Computed values

According to PET-OMat-S+D3(BJ) (machine-learned potential), triclinic ordered Ta$_{0.5}$Nb$_{0.5}$Sb (P1, no. 1) (Cm ordering) has an energy relative to the Pc ordering of -0.263 meV atom⁻¹.

At the PBE+D3 level, rhombohedral Bi$_{2}$Se$_{3}$ (pressure: 3 GPa) shows a cell volume per atom of 27.5 Å3/atom. In the lab, Bi2Se3 (R-3m) at ambient pressure shows a volume of 28.38 Å³/atom (diffraction).

According to DFT (PBEsol), orthorhombic OsSnSe (Pmn2$_{1}$, no. 31) has a formation enthalpy of -0.10 eV atom⁻¹.

At the DFT (PBE) level, tetragonal TiWRuAg (P4mm, no. 99) (in the TiWRuCu lattice) shows an in-plane ρλ product of 11.72 10⁻¹⁶ Ω m² and an out-of-plane (c-axis) ρλ product of 32.58 10⁻¹⁶ Ω m².

At the MACE-MPA-0 (machine-learned potential) level, TaW (Cmmm) (-4.5% uniaxial strain along [010]) (remark: without LO-TO splitting) shows an ω$_{max}$(Γ) of 185 cm-1.

According to DFT-LDA, WReS3Se (P3m1) has a density of states within about 0.4 eV of the Fermi energy of 0.448 states/eV per atom and a largest local magnetic moment (spin contribution) of 0.000 μB.

According to PBEsol+D3, rhombohedral ordered In$_{0.5}$Ga$_{0.5}$Se (R3m, no. 160) (+2% (0001) biaxial strain) has a strain energy of 5.382 meV atom⁻¹ and a mean in-plane stress σ$_{∥}$ (positive = tensile) of 1.737 GPa.

According to PBE+D4, trigonal ordered CdS$_{0.5}$Se$_{0.5}$ (P3m1, no. 156) (pressure: 1.5 GPa) (remark: without LO-TO splitting) has an ω$_{max}$(Γ) of 272 cm-1.

At the PBE+D3(BJ) level, CdPb3O4 (P4mm) shows a formation enthalpy of -1.03 eV atom⁻¹.

According to PET-OMat-S (machine-learned potential), orthorhombic Cu$_{2}$PtNi (Cmmm, no. 65) has a Hill shear modulus of 60.92 GPa, a Young's modulus E in the Hill approximation of 164.2 GPa, an isotropic Poisson ratio (VRH) of 0.348, a polycrystalline longitudinal elastic wave velocity v$_{l}$ of 4.574 km s⁻¹, a speed of sound (shear waves, polycrystal) of 2.209 km s⁻¹ and a Debye temperature derived from elastic moduli of 317.1 K.

At the SCAN level, a sheet of Sn2SSe (+2.4% uniaxial strain along a shortest lattice vector, other dimensions held) shows a valence band maximum below the vacuum level of 4.59 eV.

At the CHGNet 0.3.0+D3(BJ) (machine-learned potential) level, pyrite-type GeO$_{2}$ (pressure: 3 GPa) shows a cell volume per atom of 8.8 Å3/atom. In experiments on GeO2 (P42/mnm) at ambient pressure, the volume is 9.26 Å³/atom (diffraction).

At the DFT (PBEsol) level, α-VSO$_{5}$ (P4/n, no. 85) (FM ordering) shows a formation enthalpy of -1.82 eV atom⁻¹. In the lab, VSO5 (phase not stated) shows a formation enthalpy of -312.5 kcal/mol, or -1.936 eV/atom (298 K).

At the DFT (PBEsol) level, a two-dimensional crystal of ScGe$_{2}$SbSe$_{5}$ (+3% in-plane biaxial strain) (remark: doubtful) shows a valence band maximum below the vacuum level of 5.24 eV.

At the DFT-LDA level, hexagonal SnSe (P6$_{3}$/mmc, no. 194) shows a density of states within about 0.2 eV of the Fermi energy of 0.214 states/eV per atom, a mean carrier speed at the Fermi energy of 7.434 10⁵ m/s and a relative energy E$_{rel}$ (reference: Pnma structure) of 64.71 meV atom⁻¹.

According to DFT (PBEsol), a two-dimensional crystal of ZrNBr (-1% in-plane biaxial strain) has an avg. NN distance r$_{NN}$ of 2.362 Å, a distance between the outermost atomic planes of 6.559 Å, a minimum first-shell distance around Zr of 2.113 Å and a longest center-to-vertex distance in the Zr coordination polyhedron of 2.168 Å.

According to PET-MAD-S 1.6 (machine-learned potential), trigonal ordered Ga$_{0.75}$Al$_{0.25}$N (P3m1, no. 156) (+2% (0001) biaxial strain) (remark: without LO-TO splitting) has an ω$_{max}$(Γ) of 754 cm-1.

According to PET-OMAD-S (machine-learned potential), orthorhombic TiMo (Cmmm, no. 65) has a Hill shear modulus of 41.55 GPa, a Young's modulus E in the Hill approximation of 115.2 GPa, an isotropic Poisson ratio (VRH) of 0.387, a polycrystalline longitudinal elastic wave velocity v$_{l}$ of 5.380 km s⁻¹, a speed of sound (shear waves, polycrystal) of 2.312 km s⁻¹ and a Debye temperature derived from elastic moduli of 312.9 K.

According to r2SCAN meta-GGA, monoclinic AlBNP (Pm, no. 6) has a calculated VBM–CBM gap of 0.00 eV.

According to r2SCAN+rVV10, rhombohedral LaIr$_{3}$ (R-3m, no. 166) has a calculated VBM–CBM gap of 0.00 eV. Experiment gives LaIr3 (R-3m) a band gap of 0 eV (a metal, no gap).

At the DFT (PBE) level, orthorhombic Y$_{2}$Mn$_{2}$AlSb (Amm2, no. 38) (remark: doubtful: it includes the strain energy of another functional's geometry) shows a formation enthalpy of -0.31 eV atom⁻¹.

At the MACE-MPA-0 (machine-learned potential) level, trigonal Cu$_{2}$InGaO$_{4}$ (P-3m1, no. 164) (remark: without LO-TO splitting) shows an ω$_{max}$(Γ) of 658 cm-1.

According to DFT-LDA, trigonal Te (+0.5% strain applied along the [1-100] axis) has a calculated VBM–CBM gap of 0.00 eV. When unstrained Te (P3121) is measured, the band gap is 0.33 eV (298 K).

At the DFT (PBEsol) level, InGaNAs (Cm) shows a cell volume per atom of 20.0 Å3/atom.